Simulation summary

At the PET-OMat-S (machine-learned potential) level, Al$_2$Co$_5$Ni (space group I4/mmm) shows a volume of 11 Å3/atom.

At the r2SCAN level, Cd3Zn5Se4Te4 (space group R3m) shows a volume of 28 Å3/atom.

According to MS1, NiCu$_6$Ge (space group P$\bar{6}$m2) (at the lattice parameters of PdCu$_6$Ge) has a DOS near E$_F$ (about ±0.2 eV) of 0.364 states/eV per atom.

At the evGW@r²SCAN level, KTlO (space group C2/m) (uniaxial [100] strain of +0.8%) shows a calculated electronic band gap of 2.5 eV.

According to rev-vdW-DF2, AlPSnS (space group P3m1) has an E$_f$ of -0.4 eV per atom.

As measured, Ni3Pt (Pm-3m) has a saturation moment per atom of 0.38 μB (Cu3Au type (L1_2), ordered, annealed, ordered; extrapolated to 0 K). At the BLYP level, L12 Ni$_3$Pt shows a total magnetic moment per atom of 0.6 μB per atom.

According to Stillinger-Weber (force field), Cd$_3$Hg$_2$Se$_5$ (space group Imm2) has a volume of 28 Å3/atom.

At the HSE06 level, molybdenum monoarsenide (space group Cmcm) (at the lattice parameters of NbAs) shows a calculated electronic band gap of 0.0 eV.

According to MACE-MPA-0 (machine-learned potential), YGaO$_3$ (space group Pm$\bar{3}$m) has a shear modulus (VRH average) of 93.25 GPa, an aggregate Young's modulus Y (VRH) of 240.2 GPa, an elastic tensor component C$_{11}$ of 318.2 GPa, an elastic tensor component C$_{12}$ of 124.1 GPa, an elastic tensor component C$_{44}$ of 90.79 GPa and a polycrystalline Poisson's ratio ν (Hill average) of 0.288.

At the r2SCAN level, Nb$_4$FeCu$_3$ (space group P4/mmm) shows a volume of 15 Å3/atom.

As measured, unstrained NbAs2 (C2/m) has a band gap of 0 eV (a metal, no gap). At the SCAN level, niobium diarsenide (space group C2/m) ((001) in-plane biaxial strain of +2.4%) shows a calculated electronic band gap of 0.0 eV.

According to PBEsol, SrMg$_2$Ag (space group Cmcm) has a volume of 26 Å3/atom.